1. ZnCr₂Te₄ (Fd-3m): PET-OMat-S (machine-learned potential) lowest zone-center optical phonon frequency (negative if imaginary) 64.06 cm-1
2. Au2NiAg (F-43m): DFT-r2SCAN lowest zone-center optical phonon frequency (negative if imaginary) 105.5 cm-1
3. MnPSe3 (C2): rev-vdW-DF2 density ρ 4.948 g/cm3, average distance from each atom to its closest neighbor 2.301 Å, a-axis length 6.938 Å, lattice constant b 10.20 Å, lattice parameter c 6.526 Å, lattice angle β of the conventional cell 110.3 deg
4. Sn₄SSe₃ (Pm): rev-vdW-DF2 calculated bandgap 0.6 eV [measured: Sn4SSe3 (alloy, Pnma): band gap = 0.94 eV (300 K)]
5. zirconium silicate (F-43m): DFT-PBE calculated minimum direct energy gap 4.925 eV
6. HfVO₄ (P2₁), +1% biaxial strain in the (010) plane: PET-OMat-S (machine-learned potential) total energy per atom referenced to zero strain 1.859 meV per atom, average of the two in-plane principal stresses (tension taken as positive) 2.549 GPa
7. GeSi5N8 (Pm), -0.8% biaxial strain in the (001) plane: DFT-PBEsol distance from silicon to the furthest atom in its first coordination sphere 1.757 Å, out-of-plane strain normal to (001) 0.595 %
8. AlSb (F-43m): DFT-PBE Poisson's ratio (Voigt–Reuss–Hill average) 0.255, theoretical Vickers hardness (Hv, empirical model) 4.368 GPa, longitudinal sound velocity vl (polycrystalline) 4.628 km/s, polycrystalline shear wave velocity 2.655 km/s, Debye temperature (elastic) 282.3 K [measured: Poisson's ratio = 0.26 (polycrystal, 298 K), Knoop hardness = 4 GPa, longitudinal speed of sound = 4.91 km/s, transverse speed of sound = 2.84 km/s, Debye temperature = 294 K]
9. ZrSeTe, sheet: r2SCAN+D3(BJ)-ATM VBM depth below vacuum 5.0 eV
10. CdSn2As2 (R-3m): DFT (LDA) (remark: without LO-TO splitting) highest optical phonon frequency at Γ 183 cm-1
11. AgGaSSe, sheet: PET-MAD-S 1.6 (machine-learned potential) mean in-plane stiffness (2D Young's modulus) 19.27 N/m
12. Li8SrCaB4O12 (P2/m), +3% shear strain between [001] and [010]: DFT-PBE hole effective mass (harmonic mean over directions) 5.834 m0, total energy per atom referenced to zero strain 0.825 meV per atom, shear stress σs 0.828 GPa
13. chromium diselenide, sheet: DFT (LDA) (remark: not the ground state) electronic DOS in a window of about ±0.2 eV centered on the Fermi energy 1.006 states/eV per atom, spin polarization P close to the Fermi level 81.57 %, largest local spin magnetic moment μ_spin 2.131 Bohr magnetons
14. Cd₈S₄Se₃Te (P3m1): DFT-r2SCAN (remark: doubtful: the gap is so narrow that the bands may be inverted) hole effective mass (harmonic mean over directions) 0.307 m0
15. LuYO₃ (P3m1), -0.5% uniaxial strain along [11-20]: DFT-PBE total energy per atom referenced to zero strain 0.066 meV per atom, uniaxial stress (tension positive) -0.279 GPa
16. InScO₃ (P6₃/mmc): DFT (LDA) enthalpy of formation -2.9 eV atom⁻¹